DFT results

* TlAlF4 (#140), +0.75% biaxial strain in the (110) plane: HSE06@PBE calculated smallest direct gap 5.349 eV
* Sn3GeS4Se4 (P-3m1): rev-vdW-DF2 calculated smallest direct gap 0.346 eV
* ordered Ge0.75Si0.25 (#160): GW (G0W0@PBE) calculated smallest direct gap 0.843 eV
* GaAl2PAs2 (#156), -1.2% biaxial strain in the (0001) plane: GW (G0W0@PBE) calculated smallest direct gap 2.458 eV
* Sn3Ge2SiN8 (#6), +2% biaxial strain in the (001) plane: DFT (PBEsol) calculated smallest direct gap 0.925 eV
* ordered Ge0.5Si0.5C (#160), -1% biaxial strain in the (11-20) plane: optB88-vdW calculated smallest direct gap 2.895 eV
* Cs2CaSnBr6 (P4/mmm): rev-vdW-DF2 calculated smallest direct gap 1.283 eV
* half-Heusler YPtSb: HSE06 hybrid DFT calculated smallest direct gap 1.019 eV; vs observed: band gap 0.16 eV (high-temperature resistivity)